Calculated properties

Q: What does PBEsol+D3(BJ) give for the (11-20) surface of wurtzite ZnS (P63mc) (5.7 Å film) (remark: doubtful: it includes the strain energy of another functional's geometry)?
A: The surface energy is 0.78 J/m2.

Task: estimate the PET-OMat-S (machine-learned potential) result for RuPdSi4 (R-3m).
Answer: lowest optical phonon at the zone centre (negative if imaginary) 60.04 cm⁻¹

Q: What does SCAN give for SiSb2O7 (P6_3/m) (remark: doubtful: it includes the strain energy of another functional's geometry)?
A: The formation energy is -1.67 eV/atom.

Q: What does PET-MAD-S 1.6 (machine-learned potential) give for germanium replacing phosphorus (site 9 of 10) in Ga10AlInP10As2 (P1) (sublattice concentration 1/10)?
A: The substitution energy is 1.11 eV.

Q: What does PBEsol give for the neutral scandium self-interstitial in La2YScO6 (Amm2) (30-atom simulation cell)?
A: The largest shift of a host atom is 0.222 Å.

Task: estimate the MACE-MPA-0+D3(BJ) (machine-learned potential) result for WMoS4 (Pmmn).
Answer: volume 18.0 Å³/atom

Q: What does rev-vdW-DF2 give for a sheet of CdTeMoO6 (P-421m) (2 layers)?
A: The cleavage energy is 0.45 J/m2.

Task: estimate the PBEsol result for the (11-20) face of InGaNSb (R3m) (film thickness 3.9 Å).
Answer: mean distance to the nearest neighbour 2.094 Å, distance between the film's outermost nuclei 3.160 Å and shortest distance between two atoms 1.855 Å

Q: What does PBEsol give for NaScO2 (R-3m) (with +4.5% equibiaxial strain applied parallel to (0001))?
A: The lattice constant a is 3.292 Å and the lattice constant c is 15.89 Å.
In the lab, unstrained NaScO2 (R-3m) shows a = 3.166, c = 16.27 Å (diffraction).

Q: What does r2SCAN give for the (111) face of Cu3Au-type PtNi3 (film thickness 10.6 Å)?
A: The spin polarisation near the Fermi level is -74.66 % and the largest spin moment on one atom is 1.018 μB.

Q: What does LDA give for a neutral Ge vacancy in B20 CoGe (P213) (32-atom cell) (remark: doubtful: the moment doesn't fit the electron count, so bands are partly filled on this k-mesh)?
A: The net spin moment of the cell is 3.402 μB and the largest spin moment on one atom is 0.358 μB.

Task: estimate the PBE result for CuRh2O4 (Fd-3m).
Answer: calculated band gap 0.00 eV

Q: What does LDA give for rock-salt SrS (Fm-3m)?
A: The calculated band gap is 2.31 eV.
Experimentally, it has a band gap of 4.1 eV.

Q: What does PBEsol give for a neutral germanium vacancy (4-fold site) in Ge3Si3N8 (Imm2) (28-atom simulation cell, with respect to the elemental phases) (remark: doubtful: it includes the strain energy of another functional's geometry)?
A: The formation energy is 7.78 eV.

Task: estimate the PET-OMat-S (machine-learned potential) result for a neutral silicon-on-palladium antisite in MnP-type PdSi (Pnma) (32-atom supercell, Si-rich conditions).
Answer: formation energy 1.55 eV

Q: What does PBEsol give for Sc3Ga2N5 (I4/mmm)?
A: The volume is 10.5 Å³/atom.

Task: estimate the LDA result for tantalum replacing molybdenum in 2H-MoTe2 (P6_3/mmc) ((0001)-oriented, in-plane biaxial strain of +1%, 1 of 8 sites doped).
Answer: calculated widest gap near the Fermi level 0.464 eV and calculated gap between filled and empty levels 0.000 eV
Experiment gives undoped MoTe2 (2H, P63/mmc) a band gap of 1.0 eV.

Task: estimate the SevenNet-0 (machine-learned potential) result for Mg2GaAl3O8 (R-3m).
Answer: volume 10.0 Å³/atom

Q: What does HSEsol give for the (001) face of FeSi-type RuSi (P2_13) (film thickness 7.0 Å)?
A: The calculated band gap is 0.00 eV.
When bulk RuSi (P213) is measured, the band gap is 0.31 eV (activated resistivity).

Q: What does r2SCAN give for a neutral Ge interstitial in Si4Ge3Sn (P3m1) (32-atom cell)?
A: The density of states within about 0.4 eV of the Fermi level is 0.124 states/eV per atom.

Q: What does PBEsol give for AgBiCrMoO8 (I-4)?
A: The density is 6.452 g/cm³, the mean distance to the nearest neighbour is 1.836 Å, the lattice constant a is 5.138 Å, the lattice constant c is 11.56 Å, the mean distance from Cr to its 4 nearest neighbours is 1.664 Å and the mean distance from Mo to its 4 nearest neighbours is 1.772 Å.

Q: What does PBEsol give for the (101) face of RhPb2 (I4/mcm) (film thickness 4.4 Å)?
A: The surface energy is 0.78 J/m2.

Task: estimate the r2SCAN result for Sn5GeSi2 (I-42m).
Answer: energy of mixing from Ge3Si and Sn3Si in the P-4m2 structure 8.312 meV/atom

Q: What does LAK give for a neutral tellurium-on-bismuth antisite (site 2 of 2) in SnBi4Te7 (P-3m1) (36-atom simulation cell, with respect to the elemental phases) (remark: doubtful: it includes the strain energy of another functional's geometry)?
A: The formation energy is 1.39 eV.

Q: What does PBE give for L12 PdAu3?
A: The density of states within about 0.4 eV of the Fermi level is 0.391 states/eV per atom, the Drude plasma energy (mean over directions) is 6.883 eV and the resistivity times mean free path, ρλ (mean over directions) is 9.976 10⁻¹⁶ Ω m².

Q: What does PET-OMat-S (machine-learned potential) give for Li2HfVO4 (P4/mmm)?
A: The bulk modulus is 172 GPa.

Task: estimate the r2SCAN+D3(BJ) result for the (111) face of Au (film thickness 21.2 Å) (remark: doubtful: it includes the strain energy of another functional's geometry).
Answer: surface energy 1.26 J/m2
Experimentally, Au (Fm-3m) has a mean surface energy of 1.41 J/m² (near melting point).

Q: What does PET-OMat-S (machine-learned potential) give for ε-Cu3Sn (Pmmn)?
A: The volume is 14.5 Å³/atom.
In experiments on Cu3Sn (Pmmn), the volume is 14.05 Å³/atom (diffraction).

Q: What does PBEsol give for Rb2SnBrCl5 (I4mm)?
A: The highest zone-centre vibration of the computed cell is 295.5 cm⁻¹ and the energy of mixing from Rb2SnBr6 and Rb2SnCl6 in the Fm-3m structure is 2.747 meV/atom.

Task: estimate the PBEsol result for a neutral rhodium-on-nickel antisite in RhNiAs (P4/nmm) (24-atom simulation cell) (remark: doubtful).
Answer: density of states within about 0.4 eV of the Fermi level 0.299 states/eV per atom

Task: estimate the PBEsol result for a neutral phosphorus vacancy in MgTi2P2O10 (P2_1/c) (30-atom simulation cell, with respect to the elemental phases).
Answer: formation energy 12.45 eV

Task: estimate the PBEsol result for a neutral arsenic vacancy (6-fold site) in Ti2GaAs3 (P-6m2) (24-atom simulation cell).
Answer: density of states within about 0.4 eV of the Fermi level 0.585 states/eV per atom